DFT results

When the N_i× defect in Ge3N4 (space group I-43d) (28-atom cell) is calculated with PBE0, the computed highest occupied to lowest unoccupied eigenvalue gap is 2.405 eV, the total spin magnetic moment of the cell is 1 μB and the maximum site-projected spin moment is 0.352 μB.

When the As_Sb× defect in CuPt-type Ga2AsSb (28-atom cell) is calculated with GGA-PBE, the average outward displacement of the defect's nearest neighbors is -0.133 Å and the greatest distance moved by any host atom is 0.137 Å.

When an ultrathin sheet of BiSbTe3 (space group R3m) (3 layers) is calculated with HSE, the computed bandgap is 0.6 eV.

We ran GGA-PBE on SnSiGe2 (space group R3m) (remark: doubtful) and found that its mean density of states in a window of roughly ±0.2 eV centred on E_F is 0.047 states/eV per atom.

We ran GGA-PBE on the Bi_Te defect in HgTe (space group F-43m) (6.25% Bi) (remark: doubtful) and found that its total spin magnetic moment of the cell is 0.313 μB and its maximum site-projected spin moment is 0.034 μB.

When the (010) surface of TiSi (space group Cmmm) (12.3 Å film) is calculated with GGA-PBEsol, the work function φ is 3.7 eV.

We ran EAM (force field) on the (100) surface of TiW2 (space group Fmmm) (7.8 Å film) and found that its surface energy σ is 2.5 J m⁻².

When the V_Te× defect in a sheet of InTe (36-atom cell) is calculated with GGA-PBEsol, the computed largest energy gap near the Fermi level is 0.681 eV and the computed highest occupied to lowest unoccupied eigenvalue gap is 0.681 eV.

When YScAlN3 (space group P3m1) is calculated with DFT-LDA, the computed bandgap is 0.2 eV.

When La2LuScO6 (space group P3m1) is calculated with GGA-PBEsol (remark: doubtful: the cell and its end members may not have kept one structure), the ΔE_mix vs. P3m1 LaLuO3 and P3m1 LaScO3 is 3.013 meV per atom.

When Y3NbO7 (space group Cmcm) is calculated with MACE-MPA-0+D3(BJ) (machine-learned potential), the G_Hill is 86.69 GPa, the isotropic Young's modulus in the Voigt–Reuss–Hill (VRH) scheme is 221.4 GPa, the highest phonon frequency at q = 0 for the cell used in the calculation is 813.2 cm^-1, the Poisson's ratio (Voigt–Reuss–Hill average) is 0.277, the longitudinal sound velocity v_l (polycrystalline) is 7.268 km/s and the shear sound speed (polycrystalline) is 4.035 km/s. In experiments on Y3NbO7 (Fm-3m), the Young's modulus is 236 GPa.

We ran rev-vdW-DF2 on an ultrathin sheet of Fe2AsCl (space group P4mm) (3 layers) (remark: doubtful) and found that its work function φ is 4.9 eV.

We ran HSE06@PBE on the (10-10) surface of Cs2ZrF6 (space group P-3m1) (5.4 Å film) and found that its electron affinity χ is 0.6 eV.

We ran DFT-LDA on V2MnFe (space group P4/mmm) (remark: doubtful: it includes the strain energy of another functional's geometry) and found that its formation energy per atom is -0.3 eV per atom.

When a neutral Ni vacancy in CoNi2S4 (space group I41/amd) (28-atom cell) is calculated with GGA-PBE, the average outward displacement of the defect's nearest neighbors is -0.015 Å and the greatest distance moved by any host atom is 0.097 Å.

We ran GGA-PBE on the (10-10) surface of hcp Lu (12.2 Å film) and found that its avg. NN distance r_NN is 3.351 Å, its separation of the film's two opposite outermost atomic planes is 9.975 Å and its shortest interatomic distance d_min is 3.302 Å.

We ran r2SCAN+D3(BJ) on the (11-20) surface of CsBrF6 (space group R-3) (4.0 Å film) (remark: doubtful: it includes the strain energy of another functional's geometry) and found that its surface energy σ is 0.1 J m⁻².

When the (010) surface of Al4P3As (space group Cm) (7.8 Å film) is calculated with PBE0@PBE, the electron affinity χ is 3.8 eV.

When the (010) surface of ScNbSi2 (space group Pmn21) (13.9 Å film) is calculated with GGA-PBE (remark: doubtful: the gap is so narrow that the bands may be crossed or inverted), the computed lowest direct bandgap is 0.233 eV.

When the H_i× defect in TiVCN (space group R3m) (28-atom cell, from the pure elements) is calculated with r2SCAN+rVV10 (remark: doubtful: it includes the strain energy of another functional's geometry), the formation energy is 1.6 eV.

When In6P5As (space group C222) is calculated with mBJ, the computed largest energy gap near the Fermi level is 1.359 eV and the computed highest occupied to lowest unoccupied eigenvalue gap is 1.359 eV.

We ran r²SCAN on K3AgH2N2 (space group R3m) (remark: doubtful) and found that its mean density of states in a window of roughly ±0.4 eV centred on E_F is 0.181 states/eV per atom.

When the Co_Ni× defect in Co2NiSi6 (space group P-3m1) (36-atom cell) is calculated with GGA-PBE, the mean density of states in a window of roughly ±0.4 eV centred on E_F is 0.280 states/eV per atom.

We ran PET-OMat-S (machine-learned potential) on Pb3Sn2Se3S2 (space group Cm) and found that its formation energy per atom is -0.5 eV per atom.

We ran optB86b-vdW on the Ga_Ge defect (site 4 of 5) in SiGe7 (space group Amm2) (1 in 28) (remark: doubtful: it includes the strain energy of another functional's geometry) and found that its ΔE_sub is 0.0 eV.

When tetragonal SrZrO3 is calculated with GGA-PBEsol, the average volume per atom is 14 A^3/atom. As measured, SrZrO3 (Pnma) has a volume of 13.79 Å³/atom (diffraction).

When an ultrathin sheet of TaVNb2S8 is calculated with WC, the mean density of states in a window of roughly ±0.4 eV centred on E_F is 0.534 states/eV per atom, the spin polarization near E_F is 18.36 % and the maximum site-projected spin moment is 1.130 μB.

We ran r²SCAN on rutile VO2 (space group P42/mnm) and found that its mean density of states in a window of roughly ±0.2 eV centred on E_F is 0.431 states/eV per atom, its spin polarization near E_F is 100 % and its maximum site-projected spin moment is 1.107 μB.

We ran HSE on the (11-20) surface of Ge3Si (space group P3m1) (12.0 Å film, hydrogen-capped) and found that its electron affinity χ is 3.3 eV.

We ran GGA-PBE on the (100) surface of HgLiTe (space group Pnma) (15.7 Å film) (remark: doubtful: the cells may differ in a second way, such as a distortion that only some of them made, so their differences needn't come from the stated change) and found that its work function φ is 4.5 eV.

We ran GGA-PBE on the In_Sn defect in vacancy-ordered double perovskite Rb2SnBr6 (1 in 4) and found that its ΔE_sub is 0.9 eV.

When a film with its surfaces parallel to the (110) planes of GaN (about 11 Å thick, with B for the outermost Ga) is calculated with PBE0@PBE, the computed bandgap is 3.3 eV.